DFT results

crystal	symmetry	system	observed	method	calculated bandgap energy [eV]
Bi2Ba3TeO9	P-3c1	-	-	DD-r2SCANH with spin-orbit coupling	2.85
NaTl2LuF6	Fm-3m	-	-	r2SCAN meta-GGA	4.82
LiSrCl3	P63/m	-	-	r2SCAN+rVV10	6.41
CdBa2O2S	P63mc	-	-	HSE06 hybrid DFT	3.41
Tl2MgF4	I4/mmm	-	-	HSE06 hybrid DFT	4.70
ScTa2B6 (scandium tantalum boride)	P6/mmm	-	-	GGA-PBE	0.00
iridium disulfide (IrS2)	Pnma	-	IrS2 (orthorhombic, Pnma): optical gap 0.9 eV (polycrystal, p-type)	r2SCAN meta-GGA	0.00
RbTaCl6 (rubidium tantalum chloride)	Fm-3m	-	-	HSE06 hybrid DFT	4.19
Li-Ni-Al compound Li3Ni4Al9	Pm-3m	-	-	GGA-PBE	0.00
LiMg2AlO4 (lithium magnesium aluminum oxide)	Cmmm	-	-	HSE06 hybrid DFT	7.32
PtSnTe (platinum tin telluride)	P213	-	-	HSE06 hybrid DFT	0.25
Rb4LiCl5 (rubidium lithium chloride)	P2/m	-	-	r2SCAN+rVV10	5.37
AlSn2PO6	P-31c	start: r²SCAN	-	GW (G₀W₀@r2SCAN)	2.73
CeNiPd4As3	Cmcm	-	-	r2SCAN meta-GGA	0.00
Hg2I3Br	Pmm2	-	-	HSE06 hybrid DFT	1.96
K2Ni3Te4 (potassium nickel telluride)	R-3m	-	-	GGA-PBE	0.18
Pb4Te3Se	R3m	start: r²SCAN	-	GW (G₀W₀@r2SCAN)	0.75
TlCs3PoS	Pmn21	-	-	HSE06 hybrid DFT	2.12
1T-zirconium disulfide	-	start: r²SCAN	band gap 1.7 eV	GW (G₀W₀@r2SCAN)	2.16
Bi4GeTe7	P-3m1	-	band gap 0.22 eV (0 K)	HSE06 hybrid DFT	0.80
rock-salt AgCl	Fm-3m	-	band gap 3.3 eV (face-centred cubic)	DD-r2SCANH with spin-orbit coupling	3.22
chalcopyrite silver gallium telluride	-	-	band gap 1.31 eV (chalcopyrite, 300 K, direct)	HSE06 hybrid DFT	1.24
HfSn2O6	Pnnm	-	-	HSE06 hybrid DFT	3.70
KHg2TaF6 (potassium mercury tantalum fluoride)	Fm-3m	-	-	HSE06 hybrid DFT	4.10
Cs2PtAs2 (cesium platinum arsenide)	Cmcm	-	-	HSE06 hybrid DFT	0.00
sodium peroxide (Na2O2)	P-62m	-	-	DD-RSH-CAM	7.38
Mg2CrF6	P2/m	-	-	r2SCAN+U	3.21
CuBiSCl2	Cmcm	-	band gap 1.44 eV (polycrystal, optical transmission)	HSEsol	1.69
double perovskite TaInSr2O6	-	-	band gap 3.84 eV (powder, diffuse reflectance)	HSE06 hybrid DFT	5.88
pyrite-type platinum diantimonide	-	-	band gap 0.1 eV (pyrite, indirect, optical absorption)	GGA-PBE	0.00
C6S8	P-1	-	-	r2SCAN+D4	0.17
MnCuSI	I212121	-	-	HSE06 hybrid DFT	2.71